As measured, Cu3Sn (Pmmn) has a shear modulus of 46.7 GPa (ultrasonic pulse-echo). As measured, Cu3Sn (phase not stated) has a Young's modulus of 134 GPa. At the r2SCAN+rVV10 level, Cu3Sn (space group P63/mmc) shows a shear modulus of elasticity of 49 GPa and an elastic modulus of 131 GPa.

At the r2SCAN+U level, BaCr2VO6 (space group Cmcm) shows a shear modulus of elasticity of 51 GPa and an elastic modulus of 132 GPa.

According to r²SCAN, Ti2SiN (space group P63/mmc) has a shear modulus of elasticity of 122 GPa and an elastic modulus of 303 GPa.

According to r²SCAN, LiCo3Ni4Si14 (space group R3) has a shear modulus of elasticity of 90 GPa and an elastic modulus of 230 GPa.

At the r2SCAN+rVV10 level, CuCdMnPtO6 (space group Pmma) shows a shear modulus of elasticity of 70 GPa and an elastic modulus of 190 GPa.

At the r²SCAN level, GaVO4 (space group Pa-3) shows a shear modulus of elasticity of 18 GPa and an elastic modulus of 39 GPa.

At the r²SCAN level, Ag2Au4Bi (space group Cmcm) shows a shear modulus of elasticity of 20 GPa and an elastic modulus of 56 GPa.

At the r²SCAN level, Sn3Ge5Si2O20 (space group Cmm2) shows a shear modulus of elasticity of 137 GPa and an elastic modulus of 347 GPa.

At the r²SCAN level, Tc2GaAlGe2 (space group P4mm) shows a shear modulus of elasticity of 145 GPa and an elastic modulus of 345 GPa.

At the r²SCAN level, BiRuF6 (space group R-3) shows a shear modulus of elasticity of 15 GPa and an elastic modulus of 36 GPa.

According to PBEsol, Sr2Rh5B4 (space group Cmmm) has a shear modulus of elasticity of 85 GPa and an elastic modulus of 216 GPa.

At the r²SCAN level, ZrRhSb (space group F-43m) shows a shear modulus of elasticity of 69 GPa and an elastic modulus of 180 GPa.

According to r2SCAN+U, TiNb3O6 (space group R-3) has a shear modulus of elasticity of 79 GPa and an elastic modulus of 204 GPa.

In experiments on TiB2 (P6/mmm), the shear modulus is 241 GPa (ceramic, ultrasonic velocity) and the Young's modulus is 550 GPa (C32). At the r²SCAN level, AlB2-type TiB2 (space group P6/mmm) shows a shear modulus of elasticity of 266 GPa and an elastic modulus of 596 GPa.

At the r2SCAN+rVV10 level, ZrNb5InSb (space group Pmm2) shows a shear modulus of elasticity of 39.6 GPa and an elastic modulus of 110 GPa.

According to r²SCAN, BeAlSiO3N (space group Pca21) has a shear modulus of elasticity of 78 GPa and an elastic modulus of 187 GPa.

At the r²SCAN level, Ti3SiN2 (space group P63/mmc) shows a shear modulus of elasticity of 138 GPa and an elastic modulus of 342 GPa.

At the r2SCAN+U level, WMoO6 (space group P21/c) shows a shear modulus of elasticity of 46 GPa and an elastic modulus of 99 GPa.

According to r²SCAN, Pd2CuZn2Al (space group P4/mmm) has a shear modulus of elasticity of 47 GPa and an elastic modulus of 127 GPa.

According to r²SCAN, Cu4Au5Al (space group P4/m) has a shear modulus of elasticity of 27 GPa and an elastic modulus of 76 GPa.

According to r2SCAN+D4, hexagonal Sb2Te (space group P-3m1) has a shear modulus of elasticity of 25 GPa and an elastic modulus of 61 GPa.

According to r²SCAN, AgNi4F12 (space group Pnnn) has a shear modulus of elasticity of 42 GPa and an elastic modulus of 106 GPa.

According to r²SCAN, Ba6HfO8 (space group Fm-3m) has a shear modulus of elasticity of 42 GPa and an elastic modulus of 107 GPa.

At the r2SCAN+D4 level, TaAlSi (space group Cmcm) shows a shear modulus of elasticity of 113 GPa and an elastic modulus of 276 GPa.